Computed values

At the hybrid DFT (HSE06) level, monoclinic PbGe₃Se₄ [Pm] shows a calculated lowest direct bandgap of 1.25 eV.

At the hybrid DFT (HSE06) level, tetragonal BaZn₈S₉ [P4̄m2] shows a calculated lowest direct bandgap of 2.59 eV.

According to hybrid DFT (HSE06), PtSnSe [P213] has a calculated lowest direct bandgap of 1.10 eV.

According to hybrid DFT (HSE06), monoclinic BaAsS₃ [P2₁/c] has a calculated lowest direct bandgap of 3.35 eV.

According to hybrid DFT (HSE06), alabandite (MnS) has a calculated lowest direct bandgap of 3.53 eV and a mass per unit volume of 4.10 g/cm3. When it is measured, the density is 3990 kg/m³ (298 K).

At the hybrid DFT (HSE06) level, orthorhombic Ra₂SrI₆ [Immm] shows a calculated lowest direct bandgap of 4.43 eV.

At the hybrid DFT (HSE06) level, rhombohedral Cs₄CdP₂ [R3̄m] shows a calculated lowest direct bandgap of 1.73 eV.

At the hybrid DFT (HSE06) level, rhombohedral Zn₃AlPS₃ [R3m] shows a calculated lowest direct bandgap of 3.03 eV.

At the hybrid DFT (HSE06) level, orthorhombic GaAlP₂S₈ [P222] shows a calculated lowest direct bandgap of 3.85 eV.

At the hybrid DFT (HSE06) level, tetragonal ZnSn₄O₂(BO₃)₂ [P4̄] shows a calculated lowest direct bandgap of 3.21 eV.

According to DFT (r2SCAN), tetragonal Zn₂SnGeAs₄ [I4̄] has a calculated lowest direct bandgap of 0.44 eV.

At the DFT (r2SCAN) level, chalcopyrite CdGeAs₂ shows a calculated lowest direct bandgap of 0.06 eV. When it is measured, the band gap is 0.57 eV.

According to hybrid DFT (HSE06), trigonal BiPoI [P3m1] has a calculated lowest direct bandgap of 1.14 eV.

At the DFT (r2SCAN) level, tetragonal Pd₂OCl₂ [I4₁/amd] shows a calculated lowest direct bandgap of 1.22 eV.

According to hybrid DFT (HSE06), monoclinic Ca₂P₂O₇ [C2/m] has a calculated lowest direct bandgap of 7.40 eV and a mass per unit volume of 2.92 g/cm3. As measured, Ca2P2O7 (α, P21/c) has a density of 2.947 g/cm³ (295.65 K).

At the hybrid DFT (HSE06) level, trigonal SrSn₂As₂ [P3̄m1] shows a calculated lowest direct bandgap of 0.27 eV.

At the hybrid DFT (HSE06) level, monoclinic NbSe₂Br₂ [C2/m] shows a calculated lowest direct bandgap of 1.59 eV.

At the hybrid DFT (HSE06) level, trigonal KNa₅H₄F₂ [P3̄m1] shows a calculated lowest direct bandgap of 5.36 eV.

At the hybrid DFT (HSE06) level, trigonal SiAsH [P3m1] shows a calculated lowest direct bandgap of 3.69 eV.

At the hybrid DFT (HSE06) level, tetragonal TlBC₄N₄ [I4̄m2] shows a calculated lowest direct bandgap of 6.59 eV.

At the hybrid DFT (HSE06) level, triclinic MnBr₃ [P1̄] shows a calculated lowest direct bandgap of 1.61 eV.

At the DFT (r2SCAN) level, rhombohedral CaMgSn₂O₆ [R3] shows a calculated lowest direct bandgap of 3.72 eV.

According to hybrid DFT (HSE06), BaPtCl5 [P-4m2] has a calculated lowest direct bandgap of 0.57 eV.

According to hybrid DFT (HSE06), defect chalcopyrite HgGa2Te4 [I-4] has a calculated lowest direct bandgap of 1.53 eV.